Calculated properties

Heusler InPd2Mn, biaxial ε∥ = -1.5%, (001) plane by r²SCAN → wavenumber of the lowest-lying optical phonon at the Brillouin zone centre (negative if imaginary) 105.6 cm⁻¹
Ga3La2C (space group #44) by PET-OMAD-S (machine-learned potential) → wavenumber of the lowest-lying optical phonon at the Brillouin zone centre (negative if imaginary) 43.65 cm⁻¹
Mn3FeAl4 (space group P4/mmm), -1.5% biaxial strain in the (110) plane by SevenNet-0 (machine-learned potential) → wavenumber of the lowest-lying optical phonon at the Brillouin zone centre (negative if imaginary) 104.1 cm⁻¹
AlSc3O (space group #221), in the unit cell of Sc3GaO by r²SCAN → DOS within ~0.2 eV of EF 0.624 states/eV per atom, isotropically averaged Drude plasma energy 3.784 eV, orientationally averaged ρλ figure of merit 13.23 10⁻¹⁶ Ω m²
AlCuAgSc (space group #216) by LDA → wavenumber of the lowest-lying optical phonon at the Brillouin zone centre (negative if imaginary) 108.5 cm⁻¹
CsCl-type AlY by GGA-PBEsol → incompressibility 69 GPa
half-Heusler PdYSb by HSE → ΔEf -1.4 eV per atom
GaIrLaN (space group #129) by LDA → ΔEf -1.0 eV per atom
W2Ir3Zn (space group P4/mmm) by HSE → DOS within ~0.2 eV of EF 0.345 states/eV per atom
BiLa2O2 (space group #139), (001) in-plane biaxial strain of +1.6%, no out-of-plane cell relaxation by r²SCAN → DOS within ~0.2 eV of EF 0.160 states/eV per atom, strain energy 6.214 meV per atom, mean in-plane stress σ∥ (positive = tensile) 2.520 GPa
W2RuPt (space group Cmmm) by PET-OMAD-S (machine-learned potential) → modulus of rigidity (Hill average) 151.5 GPa, E_VRH 390.5 GPa, νH 0.288, longitudinal sound velocity vl (polycrystalline) 5.232 km/s, aggregate shear-wave velocity VS 2.852 km/s, Debye temperature derived from elastic moduli 385.8 K
NiRhCoAl (space group #47) by HSE (remark: doubtful: it relaxed to a cell whose proportions differ from the given one's by over 8%; without LO-TO splitting) → ω_max(Γ) 322 cm⁻¹
CrB-type AlHf by PET-OMAD-S (machine-learned potential) → incompressibility 112 GPa
strontium pyrotantalate (space group #63), at 10 GPa by RS-DDH → theoretical minimum direct band gap 5.036 eV [measured: Sr2Ta2O7 (Cmcm) at ambient pressure: band gap 4.6 eV (powder)]
GaTi5 (space group #65), uniaxially strained by +3% along [001], zero transverse strain by HISS → theoretical Eg 0.0 eV
ordered Cd0.75Zn0.25Se0.75Te0.25 (space group #8) by Stillinger-Weber (force field) → volume per atom 28 Å³/atom
PbCdO3 (space group #148) by GGA-PBEsol → modulus of rigidity (Hill average) 37.92 GPa, E_VRH 103.3 GPa, elastic modulus C11 217.2 GPa, elastic modulus C12 126.5 GPa, elastic modulus C13 85.97 GPa, elastic modulus C33 139.8 GPa
NaCaInF6 (space group P3) by SevenNet-0 (machine-learned potential) → incompressibility 82 GPa
AlB4P3As2 (space group #160), at 6 GPa by SG4 (remark: without LO-TO splitting) → ω_max(Γ) 794 cm⁻¹
Ta2S5 (space group C2/c) by GGA-PBEsol → wavenumber of the lowest-lying optical phonon at the Brillouin zone centre (negative if imaginary) 43.28 cm⁻¹
ordered W0.5Mo0.5S2 (space group #187) by r2SCAN0 → theoretical minimum direct band gap 2.712 eV [measured: W0.5Mo0.5S2 (alloy, P63/mmc): smallest direct gap 1.85 eV (photoluminescence)]
ScHfN2 (space group R-3m) by RPA@r2SCAN → relative energy vs. the P4/mmm polymorph 6.92 meV per atom
Sr2ZnAsBi (space group #11) by GGA-PBEsol → wavenumber of the lowest-lying optical phonon at the Brillouin zone centre (negative if imaginary) 32.31 cm⁻¹
RuCuAg2 (space group #99) by HSE03 → volume per atom 15 Å³/atom